Calculated properties

CsCl-type RbBr (Pm-3m)
functional: PET-MAD-S 1.6 (machine-learned potential)
ΔHf: -2.1 eV/atom
experiment: RbBr (cubic, Fm-3m): formation enthalpy = -394.6 kJ/mol (298 K)

beta-Cu2HgI4
functional: GFN1-xTB (tight binding)
calculated bandgap: 2.9 eV
experiment: Cu2HgI4 (I-42m): band gap = 1.96 eV (film, optical measurement)